Task: estimate the SevenNet-l3i5 (machine-learned potential) result for HfWO4 (space group Pc).
Answer: polycrystalline shear modulus in the Voigt-Reuss-Hill approximation 70.67 GPa, aggregate Young's modulus Y (VRH) 190.9 GPa, Hill-averaged Poisson ratio 0.351, vL (polycrystal) 5.534 km s⁻¹, transverse elastic wave velocity in the polycrystal 2.652 km s⁻¹ and Debye temperature (elastic) 390.6 K

Task: estimate the GGA-PBEsol result for Ba2TiSnO6 (space group Fm-3m).
Answer: polycrystalline shear modulus in the Voigt-Reuss-Hill approximation 103.5 GPa, aggregate Young's modulus Y (VRH) 256.5 GPa, elastic stiffness constant C11 293.0 GPa, elastic stiffness constant C12 99.71 GPa and elastic stiffness constant C44 108.3 GPa

Task: estimate the PET-MAD-S 1.6 (machine-learned potential) result for Cs2SnI6 (space group Fm-3m).
Answer: polycrystalline shear modulus in the Voigt-Reuss-Hill approximation 4.47 GPa, aggregate Young's modulus Y (VRH) 11.68 GPa, elastic stiffness constant C11 12.62 GPa, elastic stiffness constant C12 8.73 GPa, elastic stiffness constant C44 7.72 GPa and Hill-averaged Poisson ratio 0.306

Q: What does RPBE give for WZ gallium arsenide?
A: The polycrystalline shear modulus in the Voigt-Reuss-Hill approximation is 38.69 GPa, the aggregate Young's modulus Y (VRH) is 94.45 GPa, the total energy per atom referenced to the zinc-blende (B3) structure is 14.75 meV per atom, the transverse elastic wave velocity in the polycrystal is 2.840 km s⁻¹ and the Debye temperature (elastic) is 319.8 K.
In the lab, GaAs (F-43m) shows a shear modulus of 47 GPa (polycrystal, 298 K) and a transverse speed of sound of 3.35 km/s (single crystal, 300 K, piezoelectrically active shear mode). In the lab, GaAs (zincblende, F-43m) shows a Young's modulus of 120 GPa and a Debye temperature of 344 K (300 K).

Q: What does rigid-ion Morse (force field) give for NiZrO3 (space group R-3)?
A: The polycrystalline shear modulus in the Voigt-Reuss-Hill approximation is 64.77 GPa, the aggregate Young's modulus Y (VRH) is 171.4 GPa, the Hill-averaged Poisson ratio is 0.323, the vL (polycrystal) is 6.659 km s⁻¹, the transverse elastic wave velocity in the polycrystal is 3.403 km s⁻¹ and the Debye temperature (elastic) is 499.2 K.

Q: What does PET-OMAD-S (machine-learned potential) give for In2GaAl2Sb5 (space group Cm)?
A: The polycrystalline shear modulus in the Voigt-Reuss-Hill approximation is 23.51 GPa and the aggregate Young's modulus Y (VRH) is 60.22 GPa.

Q: What does PET-OMAD-S (machine-learned potential) give for HfSnS4 (space group C2/c)?
A: The polycrystalline shear modulus in the Voigt-Reuss-Hill approximation is 19.04 GPa, the aggregate Young's modulus Y (VRH) is 48.86 GPa, the maximum zone-centre vibrational frequency of the computational cell is 374.1 cm-1, the energy relative to the I-4m2 ordering is -30.08 meV per atom, the Hill-averaged Poisson ratio is 0.283 and the vL (polycrystal) is 3.558 km s⁻¹.

Task: estimate the MACE-MPA-0 (machine-learned potential) result for CaPbHf2O6 (space group P4/mmm).
Answer: polycrystalline shear modulus in the Voigt-Reuss-Hill approximation 83.45 GPa, aggregate Young's modulus Y (VRH) 215.1 GPa, elastic stiffness constant C11 332.8 GPa, elastic stiffness constant C12 92.90 GPa, elastic stiffness constant C13 87.70 GPa and elastic stiffness constant C33 325.6 GPa

Q: What does PET-OMat-S (machine-learned potential) give for Sc2YN3 (space group I4/mmm) (lattice fixed to that of Sc2InN3)?
A: The polycrystalline shear modulus in the Voigt-Reuss-Hill approximation is 152.1 GPa, the aggregate Young's modulus Y (VRH) is 368.7 GPa, the elastic stiffness constant C11 is 425.6 GPa, the elastic stiffness constant C12 is 130.2 GPa, the elastic stiffness constant C13 is 100.5 GPa and the elastic stiffness constant C33 is 409.8 GPa.

Q: What does SevenNet-0 (machine-learned potential) give for PdNi7 (space group Pmmm)?
A: The polycrystalline shear modulus in the Voigt-Reuss-Hill approximation is 69.45 GPa and the aggregate Young's modulus Y (VRH) is 188.3 GPa.

Task: estimate the PET-OMAD-S (machine-learned potential) result for HfNb4N5 (space group I4/m).
Answer: polycrystalline shear modulus in the Voigt-Reuss-Hill approximation 142.3 GPa, aggregate Young's modulus Y (VRH) 365.6 GPa, elastic stiffness constant C11 519.0 GPa, elastic stiffness constant C12 158.4 GPa, elastic stiffness constant C13 131.3 GPa and elastic stiffness constant C33 674.8 GPa

Q: What does PET-OMAD-S (machine-learned potential) give for PbCdS2 (space group R-3m)?
A: The polycrystalline shear modulus in the Voigt-Reuss-Hill approximation is 25.76 GPa, the aggregate Young's modulus Y (VRH) is 68.60 GPa, the elastic stiffness constant C11 is 98.14 GPa, the elastic stiffness constant C12 is 51.56 GPa, the elastic stiffness constant C13 is 52.77 GPa and the elastic stiffness constant C33 is 100.5 GPa.

Task: estimate the PET-MAD-S 1.6 (machine-learned potential) result for GeSi9 (space group Cm).
Answer: polycrystalline shear modulus in the Voigt-Reuss-Hill approximation 54.36 GPa, aggregate Young's modulus Y (VRH) 134.6 GPa, Hill-averaged Poisson ratio 0.238, empirically predicted hardness HV 8.208 GPa, vL (polycrystal) 7.725 km s⁻¹ and transverse elastic wave velocity in the polycrystal 4.530 km s⁻¹

Q: What does GGA-PBE give for W2TeO9 (space group Cmmm)?
A: The polycrystalline shear modulus in the Voigt-Reuss-Hill approximation is 110.4 GPa, the aggregate Young's modulus Y (VRH) is 270.7 GPa, the Hill-averaged Poisson ratio is 0.226, the vL (polycrystal) is 7.304 km s⁻¹ and the transverse elastic wave velocity in the polycrystal is 4.346 km s⁻¹.

Task: estimate the GGA-PBE result for cubic calcium titanate (space group Pm-3m).
Answer: polycrystalline shear modulus in the Voigt-Reuss-Hill approximation 103.8 GPa, aggregate Young's modulus Y (VRH) 260.1 GPa, elastic stiffness constant C11 332.1 GPa, elastic stiffness constant C12 96.98 GPa and elastic stiffness constant C44 95.51 GPa
As measured, CaTiO3 (perovskite, Pnma) has a shear modulus of 104 GPa (isotropic aggregate value).

Q: What does SevenNet-l3i5 (machine-learned potential) give for L12-ordered CoNi3?
A: The polycrystalline shear modulus in the Voigt-Reuss-Hill approximation is 103.2 GPa, the aggregate Young's modulus Y (VRH) is 270.7 GPa, the elastic stiffness constant C11 is 321.6 GPa, the elastic stiffness constant C12 is 198.5 GPa, the elastic stiffness constant C44 is 145.8 GPa and the Hill-averaged Poisson ratio is 0.312.

Task: estimate the MACE-MPA-0 (machine-learned potential) result for MgCdZn2Se4 (space group P3m1).
Answer: polycrystalline shear modulus in the Voigt-Reuss-Hill approximation 18.92 GPa, aggregate Young's modulus Y (VRH) 50.17 GPa, elastic stiffness constant C11 74.50 GPa, elastic stiffness constant C12 38.15 GPa, elastic stiffness constant C13 29.29 GPa and elastic stiffness constant C33 90.87 GPa

Q: What does GGA-PBEsol give for rock-salt gallium nitride (space group Fm-3m)?
A: The polycrystalline shear modulus in the Voigt-Reuss-Hill approximation is 153.5 GPa, the aggregate Young's modulus Y (VRH) is 377.2 GPa, the energy difference ΔE with respect to the wurtzite phase is 437.2 meV per atom, the Hill-averaged Poisson ratio is 0.229 and the vL (polycrystal) is 7.686 km s⁻¹.
In the lab, GaN (P63mc) shows a shear modulus of 123 GPa (isotropic average of measured elastic constants), a Young's modulus of 295 GPa (nanoindentation) and a Poisson's ratio of 0.23 (biaxial strain, survey of literature data, x-ray lattice strain). In the lab, GaN (wurtzite, P63mc) shows a longitudinal speed of sound of 8 km/s.

Task: estimate the r²SCAN result for wurtzite InSb (space group P63mc).
Answer: polycrystalline shear modulus in the Voigt-Reuss-Hill approximation 21.83 GPa, aggregate Young's modulus Y (VRH) 56.03 GPa, elastic stiffness constant C11 75.43 GPa, elastic stiffness constant C12 31.29 GPa, elastic stiffness constant C13 21.78 GPa and elastic stiffness constant C33 87.03 GPa
In experiments on InSb (zincblende, F-43m), the shear modulus is 24.2 GPa (isotropic polycrystal average) and the Young's modulus is 61.9 GPa (isotropic polycrystal average).

Q: What does SevenNet-l3i5 (machine-learned potential) give for CdInScO4 (space group R3m)?
A: The polycrystalline shear modulus in the Voigt-Reuss-Hill approximation is 37.37 GPa, the aggregate Young's modulus Y (VRH) is 102.4 GPa, the elastic stiffness constant C11 is 192.5 GPa, the elastic stiffness constant C12 is 120.2 GPa, the elastic stiffness constant C13 is 86.54 GPa and the elastic stiffness constant C33 is 212.8 GPa.

Q: What does SevenNet-0 (machine-learned potential) give for SnCSi2O8 (space group C2)?
A: The polycrystalline shear modulus in the Voigt-Reuss-Hill approximation is 29.53 GPa and the aggregate Young's modulus Y (VRH) is 67.56 GPa.

Q: What does PET-MAD-S 1.6 (machine-learned potential) give for Ca2AgIn (space group Amm2)?
A: The polycrystalline shear modulus in the Voigt-Reuss-Hill approximation is 18.68 GPa, the aggregate Young's modulus Y (VRH) is 47.18 GPa, the Hill-averaged Poisson ratio is 0.263, the vL (polycrystal) is 3.630 km s⁻¹, the transverse elastic wave velocity in the polycrystal is 2.058 km s⁻¹ and the Debye temperature (elastic) is 223.0 K.

Task: estimate the MACE-MPA-0+D3(BJ) (machine-learned potential) result for BaSrHfTiO6 (space group Pmmm).
Answer: polycrystalline shear modulus in the Voigt-Reuss-Hill approximation 102.3 GPa and aggregate Young's modulus Y (VRH) 256.2 GPa

Q: What does PET-OMat-S (machine-learned potential) give for Nb2CPb (space group P63/mmc)?
A: The polycrystalline shear modulus in the Voigt-Reuss-Hill approximation is 71.27 GPa, the aggregate Young's modulus Y (VRH) is 181.0 GPa, the elastic stiffness constant C11 is 236.4 GPa, the elastic stiffness constant C12 is 73.70 GPa, the elastic stiffness constant C13 is 91.83 GPa and the elastic stiffness constant C33 is 192.9 GPa.

Task: estimate the PET-OMAD-S (machine-learned potential) result for cubic silicon diphosphide.
Answer: polycrystalline shear modulus in the Voigt-Reuss-Hill approximation 71.02 GPa, aggregate Young's modulus Y (VRH) 176.8 GPa, elastic stiffness constant C11 205.1 GPa, elastic stiffness constant C12 70.33 GPa, elastic stiffness constant C44 73.55 GPa and Hill-averaged Poisson ratio 0.244

Q: What does MACE-MPA-0 (machine-learned potential) give for YLiOS (space group P3m1)?
A: The polycrystalline shear modulus in the Voigt-Reuss-Hill approximation is 26.23 GPa, the aggregate Young's modulus Y (VRH) is 70.71 GPa, the elastic stiffness constant C11 is 124.3 GPa, the elastic stiffness constant C12 is 79.42 GPa, the elastic stiffness constant C13 is 24.17 GPa and the elastic stiffness constant C33 is 192.2 GPa.

Q: What does rigid-ion Morse (force field) give for Ca3ZnO4 (space group R-3m)?
A: The polycrystalline shear modulus in the Voigt-Reuss-Hill approximation is 53.60 GPa, the aggregate Young's modulus Y (VRH) is 141.1 GPa, the structural energy difference relative to the Imm2 form is -164.8 meV per atom, the Hill-averaged Poisson ratio is 0.316, the vL (polycrystal) is 6.917 km s⁻¹ and the transverse elastic wave velocity in the polycrystal is 3.589 km s⁻¹.

Task: estimate the PET-OMAD-S (machine-learned potential) result for B1 scandium antimonide.
Answer: polycrystalline shear modulus in the Voigt-Reuss-Hill approximation 36.36 GPa, aggregate Young's modulus Y (VRH) 92.57 GPa, elastic stiffness constant C11 166.9 GPa, elastic stiffness constant C12 18.55 GPa and elastic stiffness constant C44 21.57 GPa

Task: estimate the GFN1-xTB (tight binding) result for Al2PAs (space group R3m).
Answer: polycrystalline shear modulus in the Voigt-Reuss-Hill approximation 32.63 GPa, aggregate Young's modulus Y (VRH) 84.45 GPa, elastic stiffness constant C11 120.0 GPa, elastic stiffness constant C12 46.64 GPa, elastic stiffness constant C13 38.25 GPa and elastic stiffness constant C33 128.7 GPa

Task: estimate the MACE-MPA-0 (machine-learned potential) result for Ga2Al2AsSb3 (space group R3m).
Answer: polycrystalline shear modulus in the Voigt-Reuss-Hill approximation 25.94 GPa, aggregate Young's modulus Y (VRH) 66.80 GPa, elastic stiffness constant C11 92.34 GPa, elastic stiffness constant C12 35.10 GPa, elastic stiffness constant C13 28.94 GPa and elastic stiffness constant C33 101.4 GPa

Task: estimate the MACE-MPA-0 (machine-learned potential) result for Ti3NbCo8 (space group R3m).
Answer: polycrystalline shear modulus in the Voigt-Reuss-Hill approximation 66.81 GPa, aggregate Young's modulus Y (VRH) 179.9 GPa, elastic stiffness constant C11 291.2 GPa, elastic stiffness constant C12 150.6 GPa, elastic stiffness constant C13 142.2 GPa and elastic stiffness constant C33 302.3 GPa

Q: What does PET-OMAD-S (machine-learned potential) give for Li2AuAgSn2 (space group P-6m2)?
A: The polycrystalline shear modulus in the Voigt-Reuss-Hill approximation is 8.84 GPa, the aggregate Young's modulus Y (VRH) is 25.34 GPa, the elastic stiffness constant C11 is 93.24 GPa, the elastic stiffness constant C12 is 89.43 GPa, the elastic stiffness constant C13 is 26.22 GPa and the elastic stiffness constant C33 is 105.1 GPa.